AgVP2Se6 (C2): theory against experiment

Volume: expt.: 23.35 Å³/atom (diffraction) | calculated: DFT-PBE 27.14 Å³/atom; rev-vdW-DF2 23.23 Å³/atom; PBE+D3(BJ) 22.47 Å³/atom; r2SCAN+D3(BJ) 23.14 Å³/atom; r2SCAN+rVV10 23.52 Å³/atom
Net moment: expt.: 0.15 μB (saturation moment per atom, isothermal magnetization) | calculated: r2SCAN+rVV10 0.2 μB/atom; rev-vdW-DF2 0.2 μB/atom; r2SCAN+D3(BJ) 0.2 μB/atom; PBE+D3(BJ) 0.2 μB/atom; DFT-PBE 0.2 μB/atom; HSEsol 0.2 μB/atom; RPBE 0.2 μB/atom; HSE03 0.2 μB/atom; rSCAN 0.2 μB/atom; DFT (LDA) 0.2 μB/atom; DFT-HSE06 0.2 μB/atom